Computed values

formula  symmetry  system  theory  remark  mean atomic volume [A^3/atom]  observed
monoclinic BaTi2AlO6  Cm  -  SevenNet-l3i5 (machine-learned potential)  -  11.4  -
orthorhombic C4H10N2O4  P212121  biaxial ε_∥ = -1.5%, (001) plane  r2SCAN+D3(BJ)-ATM  -  7.7  unstrained C4H10N2O4 (P212121): volume 8.11 Å³/atom (diffraction)
tetragonal Ti5WCo4  P4/mmm  -  vdW-DF3-opt1  -  13.3  -
rhombohedral AlInTe3  R3m  -  DFT-LDA  -  30.0  -
rhombohedral Ga2Al2B3P7  R3m  -  DFT (PBEsol)  -  16.4  -
ZrTaRu2  P4/mmm  +2.4% uniaxial strain along [100]  DFT-LDA  -  15.9  -
tetragonal NaAuF4  P4/mmm  -  SevenNet-0 (machine-learned potential)  -  20.3  NaAuF4 (I4/mcm): volume 13.90 Å³/atom (diffraction)
trigonal InNiGaF6  P312  -  r2SCAN+rVV10  -  15.3  -
Co2In3  P-3m1  -  PET-OMat-S (machine-learned potential)  -  17.9  -
orthorhombic Ca3Mn2CoRu3As6  F222  -  DFT (PBEsol)  -  17.1  -
monoclinic C10H8  P21/c  at 0.5 gigapascals  MACE-MPA-0+D3(BJ) (machine-learned potential)  doubtful: it relaxed to a cell whose proportions differ from the given one's by over 8%  9.3  C10H8 (P21/c) at ambient pressure: volume 9.51 Å³/atom (293 K, diffraction)
hexagonal TaAg3  P-6m2  -  TM  -  17.1  -
orthorhombic WAlO4  Pmmm  -  PET-OMAD-S (machine-learned potential)  -  10.2  WAlO4 (C2/m): volume 9.78 Å³/atom (diffraction)
rock-salt InP  Fm-3m  -  HSE06 hybrid DFT  -  20.5  InP (F-43m): volume 25.41 Å³/atom (diffraction)
triclinic ordered AgAlSTe0.5Se0.5  P1  P1 ordering, 50% unlike pairs  HSE06 hybrid DFT  -  24.4  -
θ-Al2O3  C2/m  uniaxially strained by +1.2% along [100]  r2SCAN meta-GGA  -  9.4  unstrained Al2O3 (C2/m): volume 9.37 Å³/atom (diffraction)